Simulation summary

Task: estimate the r2SCAN result for monoclinic CdV4O11 (C2/m).
Answer: calculated density 4.43 g/cm3, energy relative to the most stable decomposition products 23 meV per atom and cohesion energy 5.54 eV atom⁻¹

Q: What does r2SCAN give for the monoclinic AlSnF5 (0 0 1) surface (C2/m)?
A: The VBM depth below vacuum is 6.99 eV.

Q: What does r2SCAN give for monoclinic CuCd2GaS4 (Cm)?
A: The r2SCAN electronic dielectric constant is 7.37.

Task: estimate the HSE06 result for MgZn2O3 (P3m1).
Answer: theoretical lowest direct bandgap 2.96 eV
Experimentally, MgZn2O3 (alloy, P63mc) has a band gap of 3.99 eV (film, optical transmission).

Q: What does r2SCAN give for rhombohedral ZnSnSb2 (zinc tin antimonide) (R32)?
A: The atomic volume is 39.5 Å^3/atom.

Q: What does r²SCAN+U give for the cubic V2SiO4 (3 1 1) surface (Fd-3m)?
A: The E_surf is 1.91 J/m2.

Q: What does the Boltzmann equation for a metal (on r²SCAN's electron-phonon coupling, with PBEsol's spin-orbit correction) give for Hf2CBr2 (P-3m1) (spin-orbit: if heavy)?
A: The ρph(300 K) from r2SCAN with any SOC correction is 49.08 μΩ·cm, the minimum over directions of the phonon-limited resistivity ρ at 300 K (r2SCAN, with SOC correction if any) is 32.85 μΩ·cm, the maximum-to-minimum directional resistivity ratio from r2SCAN with any spin-orbit coupling correction is 121.51, the electron λ_mfp(300 K) is 18.3 nm, the Drude relaxation time at 300 K (r2SCAN, with any spin-orbit correction) is 24.8 fs and the 300 K resistivity of 8-nm-wide square nanowires from r2SCAN, corrected for spin-orbit interaction where applicable is 56.9 μΩ·cm.

Q: What does r²SCAN+rVV10 give for monoclinic Cs3AlSb2 (P21/c)?
A: The atomic volume is 44.8 Å^3/atom.

Task: estimate the Boltzmann equation in r²SCAN result for Ru2ZrSn (Fm-3m) (temperature: 300).
Answer: mean ratio of phonon line width to phonon frequency at 300 K (DFT-BTE, r2SCAN) 0.22 % and off-diagonal share of the lattice thermal conductivity at 300 K from r2SCAN Boltzmann transport 0.81 %

Task: estimate the r2SCAN result for SiO2 (P61) (remark: without LO-TO splitting).
Answer: highest phonon wavenumber at q = 0 (without LO–TO splitting) 1271 cm-1
Experiment gives SiO2 (rutile (stishovite), P42/mnm) a highest zone-centre phonon of 967 cm⁻¹ (Raman scattering).

Q: What does r2SCAN give for the tetragonal RuBe3 (1 1 2) surface (I4/mmm)?
A: The work function Φ is 4.92 eV.

Q: What does r²SCAN+rVV10 give for Ca2HgSe3 (P-3m1)?
A: The calculated density is 5.71 g/cm3, the energy relative to the most stable decomposition products is 98 meV per atom and the cohesion energy is 3.76 eV atom⁻¹.

Q: What does HSE06 give for Bi2TiO5 (Cmc21)?
A: The total magnetic moment per atom is 0.00 μB per atom.

Task: estimate the r²SCAN+rVV10 result for HgZnSnS4 (I-4).
Answer: formation energy from the elements -0.52 eV atom⁻¹

Task: estimate the r²SCAN+rVV10 result for cubic KSrHfWO6 (F-43m).
Answer: a-axis plasma frequency 3.57 eV, b-axis plasma energy ħω_p 3.57 eV, plasma frequency for light polarized along c 3.57 eV and ωp (maximum over directions) 3.57 eV

Task: estimate the r2SCAN result for monoclinic Cd3V2O8 (cadmium orthovanadate) (P21/c).
Answer: calculated density 5.03 g/cm3, energy relative to the most stable decomposition products 22 meV per atom and cohesion energy 4.72 eV atom⁻¹

Task: estimate the r2SCAN result for the hexagonal Hf5Ge3C (11-22) surface (P63/mcm).
Answer: E_surf 1.94 J/m2

Task: estimate the r²SCAN, from the Fermi surface result for rhombohedral Sn2BiSb4 (R-3m).
Answer: directionally averaged Drude plasma energy 8.45 eV

Task: estimate the the Bethe-Salpeter equation (on r²SCAN's bands) result for rhombohedral Ca6La6ScGa6Al6Hf6SbO48 (R-3).
Answer: S1 exciton binding energy (BSE) 0.827 eV, E(first non-dark singlet) − E(S1) 702 meV and exciton singlet–triplet splitting 25.1 meV

Q: What does HSE06 give for cubic HgS2 (Pa-3)?
A: The theoretical energy gap is 0.64 eV.

Q: What does ensemble Monte Carlo (on r²SCAN's valleys corrected by HSE06) give for tetragonal ordered In0.8Ga0.2P (I-4m2)?
A: The mean electron velocity over the first 50 nm of travel (E = 100 kV/cm) is 4.57 10⁷ cm/s and the electron drift velocity under an applied field of 100 kV/cm is 0.83 10⁷ cm/s.

Q: What does HSE06 give for Ag2MgSiTe4 (I-42m)?
A: The theoretical energy gap is 1.39 eV.

Task: estimate the ensemble Monte Carlo (on r²SCAN's valleys corrected by HSE06) result for tetragonal CuHgZnAlTe4 (I-4) (bands: hse06, direction: fastest, kelvin: 300, field: 100, length: 50).
Answer: mean electron velocity over the first 50 nm of travel (E = 100 kV/cm) 3.22 10⁷ cm/s and MC-simulated electron mobility μn along the applied field 1700 cm²/(V s)

Task: estimate the r2SCAN result for tetragonal YSb2O4Cl (P4212).
Answer: bulk modulus 58 GPa

Q: What does r2SCAN give for monoclinic LiCa4AlAs4 (P21)?
A: The theoretical energy gap is 1.59 eV.

Task: estimate the r²SCANh result for trigonal CrNbVO6 (P312).
Answer: theoretical lowest direct bandgap 2.04 eV and calculated density 5.29 g/cm3

Task: estimate the ensemble Monte Carlo (on r²SCAN's valleys corrected by HSE06) result for In8SbP7 (P3m1) (bands: hse06, direction: fastest, kelvin: 300, field: 100, length: 50).
Answer: electron peak velocity v_peak 2.33 10⁷ cm/s, field E at which electron vd reaches 90% of v_max 7.8 kV/cm, field E_peak of maximum electron drift velocity 11 kV/cm, (v_peak − vd(2E_peak))/v_peak for electrons 26 %, electron drift velocity under an applied field of 100 kV/cm 0.82 10⁷ cm/s and ensemble-averaged electron energy at a field strength of 100 kV/cm 0.891 eV

Task: estimate the crystal optics for second-harmonic generation (r²SCAN+rVV10's bands, shifted to HSE06's gap) result for rhombohedral (PH4)Cl·3HF (R3) (wavelength: 1064).
Answer: birefringence (λ = 1064 nm) 0.012

Task: estimate the r2SCAN result for tetragonal Ca2Tm5S8 (I4/mmm).
Answer: calculated density 5.99 g/cm3, energy relative to the most stable decomposition products 33 meV per atom and Fermi-level density of states 0.25 per eV per atom

Task: estimate the r2SCAN result for Zr2BeBN (R3m).
Answer: bulk modulus 211 GPa

Task: estimate the r2SCAN result for monoclinic Ca4Ti2Ta3N9 (P2/m).
Answer: calculated density 7.33 g/cm3, energy relative to the most stable decomposition products 41 meV per atom, cohesion energy 6.23 eV atom⁻¹ and Fermi-level density of states 0.25 per eV per atom

Q: What does HSE06 give for monoclinic RuAs4 (P21/c)?
A: The theoretical energy gap is 0.72 eV.